tetragonal Co2ZnSn in P4/mmm / MACE-MPA-0 (machine-learned potential) / K_0 149 GPa
orthorhombic CoNiAl2(001) surface in Cmcm, d_slab = 4.1 Å / PBE / net spin moment 0.00 μ_B/atom
Pt3Se4Te2 in P3m1, Hf substituting for Pt (site 2 of 3), 1 in 12 / PBE+D3(BJ) / density of states within about 0.4 eV of the Fermi energy 0.309 states/eV per atom
trigonal Hf3SSe5 in P3m1, arsenic at the selenium position (site 4 of 5), 20% As doping / PBE+D3(BJ) (remark: doubtful) / total spin moment m_s of the cell 0.109 μ_B / largest local spin magnetic moment μ_spin 0.043 μ_B
C54 TiSi2 in Fddd / LDA (remark: doubtful: it includes the strain energy of another functional's geometry) / formation enthalpy -0.65 eV atom⁻¹; vs experiment: formation enthalpy -42.9 kcal/mol (298 K)
hcp titanium(0001) surface, d_slab = 18.6 Å / PET-OMat-S (machine-learned potential) / surface energy γ 1.72 J/m^2; vs experiment: Ti (P63/mmc): mean surface energy 1.7 J/m²
rhombohedral germanium(II) telluride, iodine at the tellurium position, 1 of 16 replaced / PBE / calculated largest eigenvalue gap in the neighborhood of the Fermi level 0.363 eV / calculated HOMO-LUMO gap 0.000 eV; vs experiment: undoped GeTe (R3m): optical gap 0.8 eV (crystalline, approximate absorption edge, probably Burstein-shifted above the true gap)
PbSn2C3 in P3m1 / PBEsol / calculated HOMO-LUMO gap 0.053 eV
wurtzite zinc monoxide in P63mc / HSE06@PBE / calculated direct band gap 2.449 eV; vs experiment: band gap 3.37 eV (powder, 10 K, photoluminescence)
rhombohedral InAlSbBi in R3m / SevenNet-0 (machine-learned potential) / K_0 36 GPa
orthorhombic ordered Si1.5Ge0.5C in Pmm2 / revPBE / density of states within about 0.4 eV of the Fermi energy 0.135 states/eV per atom
MgAg3 in I4/mmm / PBE / density of states within about 0.2 eV of the Fermi energy 0.276 states/eV per atom / average Fermi velocity 13.42 10⁵ m/s
hexagonal SiC (carborundum) in P63/mmc, neutral silicon-on-carbon antisite, supercell of 36 atoms / revPBE / density of states within about 0.4 eV of the Fermi energy 0.116 states/eV per atom
MgCd2Zn3O6, (10-10) film, about 10 Å thick ({11-20} on the underlying hexagonal axes) / r2SCAN / calculated direct band gap 1.486 eV
monoclinic FeCo4 in C2/m / PBE (remark: doubtful: it includes the strain energy of another functional's geometry) / formation enthalpy 0.02 eV atom⁻¹
hexagonal AuCuSn2 in P-6m2, lead at the tin position (next to 6 Au), 1 of 16 replaced / PBE+D3(BJ) (remark: doubtful: it includes the strain energy of another functional's geometry) / substitution energy E_sub 0.38 eV
tetragonal Co2Ag in I4/mmm / PET-OMat-S (machine-learned potential) / C44 73.07 GPa / Poisson's ratio (Hill) 0.320 / polycrystalline longitudinal sound velocity 4.632 km/s / transverse acoustic velocity v_T in polycrystalline form 2.385 km/s / Θ_D (elastic) 335.9 K
monoclinic MgGeO3 (magnesium metagermanate) in C2/m / LDA (remark: doubtful: it includes the strain energy of another functional's geometry) / formation enthalpy -2.35 eV atom⁻¹; vs experiment: MgGeO3 (phase not stated): formation enthalpy -1208.3 kJ/mol, or -2.5046 eV/atom (298 K)
trigonal ordered NbS1.5Se0.5 in P3m1, bromine at the selenium position, 1 of 4 replaced / PBE+D3(BJ) / substitution energy E_sub -0.73 eV
tetragonal Ca3Hg2(100) surface in P4/mbm, d_slab = 16.7 Å / PBEsol / density of states within about 0.2 eV of the Fermi energy 0.711 states/eV per atom
ZrSSe in Imma, Cl substituting for Se, 1 in 8 / AM05 (remark: doubtful: it includes the strain energy of another functional's geometry) / substitution energy E_sub -0.91 eV
orthorhombic Mg2HgZnO4 in Amm2, neutral magnesium monovacancy, relative to the pure elements, supercell of 32 atoms / r2SCAN+rVV10 (remark: doubtful: it includes the strain energy of another functional's geometry) / formation enthalpy 8.23 eV
InGaSeTe in C2, (100) surface, 4.2 Å film / HSE06@PBE / E_vac − E_CBM 3.76 eV
Pb4C3Ge in P3m1, (11-20) surface, 7.9 Å film / PBE / calculated direct band gap 0.208 eV